DFT results

Q: What does vdW-DF2 give for Ti$_2$W (I4/mmm, #139) (remark: without LO-TO splitting)?
A: The highest phonon wavenumber at q = 0 (without LO–TO splitting) is 258 cm⁻¹.

Q: What does r²SCAN give for CdCuMgSe$_4$Zn (I-4, #82) (under 2 GPa) (remark: without LO-TO splitting)?
A: The highest phonon wavenumber at q = 0 (without LO–TO splitting) is 296 cm⁻¹.

Q: What does HSE12s give for Sr$_4$TlZn (P4/mmm, #123) (remark: without LO-TO splitting)?
A: The highest phonon wavenumber at q = 0 (without LO–TO splitting) is 115 cm⁻¹.

Q: What does GGA-PBEsol give for Hg2Zn3Se4Te (R3m) (+1% biaxial strain in the (0001) plane, other dimensions held) (remark: without LO-TO splitting)?
A: The highest phonon wavenumber at q = 0 (without LO–TO splitting) is 219 cm⁻¹.

Task: estimate the PET-OMat-S (machine-learned potential) result for MgHgZn2Te4 (P3m1) (-3% biaxial strain in the (0001) plane, other dimensions held) (remark: without LO-TO splitting).
Answer: highest phonon wavenumber at q = 0 (without LO–TO splitting) 285 cm⁻¹

Task: estimate the GGA-PBEsol result for Al$_3$As$_4$In$_3$P$_2$ (P3m1, #156) (remark: without LO-TO splitting).
Answer: highest phonon wavenumber at q = 0 (without LO–TO splitting) 424 cm⁻¹

Q: What does HISS give for Ti3Sn (Pm-3m) (remark: without LO-TO splitting)?
A: The highest phonon wavenumber at q = 0 (without LO–TO splitting) is 272 cm⁻¹.

Q: What does HSE give for Hf$_2$Sn (Cmmm, #65) (remark: without LO-TO splitting)?
A: The highest phonon wavenumber at q = 0 (without LO–TO splitting) is 176 cm⁻¹.

Q: What does Tersoff (force field) give for ordered Ge$_{0.125}$Si$_{0.875}$ (Cm, #8) (-1.6% biaxial strain parallel to (001)) (remark: without LO-TO splitting)?
A: The highest phonon wavenumber at q = 0 (without LO–TO splitting) is 546 cm⁻¹.

Task: estimate the DFT-LDA result for RbBrF2 (P63/mmc) (+1% biaxial strain in the (0001) plane) (remark: without LO-TO splitting).
Answer: highest phonon wavenumber at q = 0 (without LO–TO splitting) 527 cm⁻¹

In experiments on unstrained SiS2 (bulk chain structure of edge-sharing tetrahedra, Ibam), the highest zone-centre phonon is 630 cm⁻¹ (Raman).
Q: What does r2SCAN+D3(BJ) give for CdI2-type SiS2 (P-3m1) (-1% uniaxial strain along [11-20]) (remark: without LO-TO splitting)?
A: The highest phonon wavenumber at q = 0 (without LO–TO splitting) is 584 cm⁻¹.

Q: What does PET-OMat-S (machine-learned potential) give for CaO$_6$PtW (P312, #149) (remark: without LO-TO splitting)?
A: The highest phonon wavenumber at q = 0 (without LO–TO splitting) is 727 cm⁻¹.

Q: What does PET-OMat-S (machine-learned potential) give for chalcopyrite AgAlS2 (I-42d) (+2.4% biaxial strain in the (110) plane, other dimensions held) (remark: without LO-TO splitting)?
A: The highest phonon wavenumber at q = 0 (without LO–TO splitting) is 393 cm⁻¹.

Q: What does GGA-PBEsol give for Ni$_3$S (Cmcm, #63) (remark: without LO-TO splitting)?
A: The highest phonon wavenumber at q = 0 (without LO–TO splitting) is 444 cm⁻¹.

Q: What does GGA-PBEsol give for MoTaTiW (F-43m, #216) (remark: without LO-TO splitting)?
A: The highest phonon wavenumber at q = 0 (without LO–TO splitting) is 267 cm⁻¹.

Task: estimate the GGA-PBEsol result for K$_2$Li$_2$S$_4$Ti (C222, #21) (remark: without LO-TO splitting).
Answer: highest phonon wavenumber at q = 0 (without LO–TO splitting) 506 cm⁻¹